Formula; Space group; System; observed; Method; Result
vacancy-ordered double perovskite rubidium hexachlorotellurate; -; -; volume 29.66 Å³/atom (diffraction); AM05; mean atomic volume 32.3 Å³ per atom
CoPtCu2; Pmmm; -; -; PBEsol; mean atomic volume 12.2 Å³ per atom
MgCdZnSe3; P3m1; -; -; SevenNet-l3i5 (machine-learned potential); bulk elastic modulus 47 GPa
Li4NbO4; I4/m; +0.5% biaxial strain in the (001) plane; -; PBEsol; "lattice constant a 7.668 angstrom; cell length c 3.245 angstrom; D_calc 3.215 g/cm³; mean NN distance 1.927 angstrom; minimum distance from Li to its nearest neighbors 1.926 angstrom; maximum distance from Li to its first-shell neighbors 2.045 angstrom"
CuPb2Sn2; Ccc2; on the lattice of AuPb2Sn2; -; r2SCAN; electronic density of states near the Fermi level (within about 0.2 eV) 0.525 states/eV per atom
PtPdSi; P3m1; -; -; LDA; electronic density of states near the Fermi level (within about 0.2 eV) 0.286 states/eV per atom
InAlSb2; P3m1; -; -; PBEsol; "D_calc 5.030 g/cm³; mean NN distance 2.718 angstrom; lattice constant a 4.480 angstrom; cell length c 21.95 angstrom; avg. NN distance at the In site (4 neighbors) 2.788 angstrom"
GaBAs2; R3m; -; -; PBEsol; heat of formation 0.02 eV/atom
Ge3Si3C; Cm; -; -; GFN1-xTB (tight binding); electronic density of states near the Fermi level (within about 0.4 eV) 0.096 states/eV per atom
In2Ga3AlSb6; P3m1; -; -; PET-OMAD-S+D3(BJ) (machine-learned potential); heat of formation -0.02 eV/atom
LaFePtSn2; I-4m2; -; -; MACE-MPA-0 (machine-learned potential); heat of formation -0.47 eV/atom
elpasolite Cs2KInF6; -; +3% shear strain between [110] and [001]; -; PBE; "mean NN distance 2.400 angstrom; minimum distance from Cs to its nearest neighbors 3.292 angstrom; maximum distance from Cs to its first-shell neighbors 3.407 angstrom"